cubic Al (Pm3̄n) / DFT (PBEsol) / average volume per atom 16.6 A^3/atom; vs observed: Al (Fm-3m): volume = 16.60 Å³/atom (diffraction)
hexagonal Ga₂S₃, -2% (0001) biaxial strain / r2SCAN meta-GGA / average volume per atom 21.2 A^3/atom; vs observed: unstrained Ga2S3 (Cc): volume = 21.34 Å³/atom (294 K, diffraction)
orthorhombic Mo1 Si2 Zr1 (Pmm2) / r2SCAN meta-GGA / average volume per atom 16.5 A^3/atom
Ga5PAs4 (I-4m2) / TM / average volume per atom 22.0 A^3/atom
In3P2As (P-3m1), -0.5% uniaxial strain along [0001] / PET-MAD-S 1.6 (machine-learned potential) / average volume per atom 21.4 A^3/atom
rhombohedral B1 Si1 (R3m) / r2SCAN meta-GGA / average volume per atom 10.2 A^3/atom
orthorhombic Ag1 Mo3 (Immm) / r2SCAN meta-GGA / average volume per atom 16.0 A^3/atom
ZnTiN2 (I-42d) / PET-OMAD-S (machine-learned potential) / average volume per atom 11.8 A^3/atom
orthorhombic C2 Nb2 V1 (Immm) / r2SCAN meta-GGA / average volume per atom 12.1 A^3/atom
orthorhombic Pb2 S3 Sn1 (Immm), +1% (010) biaxial strain / HSE06 hybrid DFT / average volume per atom 26.4 A^3/atom
trigonal N5 Ta1 Ti2 W2 (P3m1) / OFR2 / average volume per atom 10.1 A^3/atom
trigonal La1 Mg1 Ni2 P2 (P3̄m1), -0.5% (112̄0) biaxial strain / r2SCAN meta-GGA / average volume per atom 15.9 A^3/atom